Crystal & Space group & System & lab value & Functional & Remark & Result \\
\hline
Rb4HgP2 & R-3m & - & - & BEEF-vdW & - & electron effective mass 0.28 m_0 \\
Co4ZrTaSi4 & Cmmm & - & - & DFT (PBEsol) & - & V/N 12.8 Å3/atom \\
ZrGa2 & P6/mmm & - & - & r2SCAN meta-GGA & - & electronic density of states near the Fermi level (within about 0.2 eV) 0.168 states/eV per atom \\
3R-NbS2 & R3m & applied [11-20]–[1-100] shear of +1.5% & unstrained NbS2 (P63/mmc): band gap 0 eV (a metal, no gap) & PBEsol+DMFT & - & calculated bandgap 0.00 eV \\
LaAuSn & P63mc & +2% biaxial strain in the (0001) plane, other dimensions held & - & DFT (PBEsol) & doubtful: the average over energy may be far from the value at the Fermi level itself, and can even change the other way & electronic density of states near the Fermi level (within about 0.2 eV) 0.225 states/eV per atom \\
NaRbO2 & Imm2 & - & - & DFT-LDA & without LO-TO splitting & highest-frequency Γ mode without LO–TO splitting 856 cm⁻¹ \\
Mg5S2Te3 & I-4m2 & applied [110]–[001] shear of +5.4% & - & DFT-LDA & - & strain energy Es 4.657 meV atom⁻¹; shear stress 0.987 GPa \\
YIn2ScN4 & Pm & on the lattice of YIn2GaN4 & - & M11 & - & calculated bandgap 7.44 eV \\
CrNi4 & I4/m & - & - & HSE06 hybrid DFT & - & V/N 10.4 Å3/atom \\
Zr3Ti2Zn & P4/mmm & - & - & HISS & - & V/N 20.0 Å3/atom \\
In2GaAlP4 & R3m & - & Al0.25Ga0.25In0.5P (alloy, F-43m): band gap 2.25 eV (disordered alloy, at direct-indirect crossover composition) & evGW0@PBEsol & - & calculated bandgap 1.81 eV \\
KCuH2 & C2/m & +2% [001] uniaxial strain & - & DFT (PBEsol) & without LO-TO splitting & highest-frequency Γ mode without LO–TO splitting 1381 cm⁻¹ \\